First-principles data

Crystal & Space group & Case & Functional & Result & lab value \\
\hline
Ba2TiSnO6 & P4/mmm & under biaxial strain of +1.5% in the (110) plane & PBEsol & strain energy 5.494 meV atom⁻¹; average in-plane stress (σxx + σyy)/2 (tensile > 0) 4.492 GPa & - \\
InGaAl4As6 & C222 & - & r2SCAN+D4 & V/N 23.4 Å^3/atom & - \\
KCaCO3F & P-6m2 & -1.2% biaxial strain in the (0001) plane & PBEsol & lattice parameter a 5.016 Å; c-axis lattice parameter 4.470 Å; mass density 2.697 g/cc; mean NN distance 1.770 Å; shortest O–neighbor distance in the first coordination shell 1.292 Å; distance from O to its farthest first-shell neighbor 1.292 Å & unstrained KCaCO3F (P-6m2): a = 5.101, c = 4.455 Å (295 K, diffraction) \\
Cd2Zn6S5Se3 & P3m1 & under biaxial strain of +1% in the (11-20) plane & PBEsol & lattice parameter a 3.948 Å; c-axis lattice parameter 26.27 Å; mass density 4.798 g/cc; mean NN distance 2.387 Å; shortest Se–neighbor distance in the first coordination shell 2.433 Å; distance from Se to its farthest first-shell neighbor 2.623 Å & - \\